DFT results

formula & symmetry & case & theory & result & expt. \\
\hline
InAlN2 & P3m1 & on the lattice of GaAlN2 & GW (G₀W₀@PBE) & calculated minimum direct energy gap 2.609 eV & Al0.5In0.5N (alloy, wurtzite, P63mc): optical gap = 2.56 eV (film, sputtered on sapphire, degenerate n-type 10^20-10^21 cm-3, Burstein-Moss shifted) \\
platinum monoboride (PtB) & P6₃/mmc & on the lattice of LiB & DFT (PBEsol) & DOS within ~0.2 eV of EF 0.368 states/eV per atom; Fermi-surface average of vF 6.200 10⁵ m/s & - \\
Cu2NCl & P-4m2 & - & DFT (PBE) & volume per atom 15.1 Å3/atom & - \\
cadmium sulphate (CdSO₄) & I4̄ & - & MACE-MPA-0 (machine-learned potential) & volume per atom 19.0 Å3/atom & CdSO4 (Pmn21): volume = 12.12 Å³/atom (diffraction) \\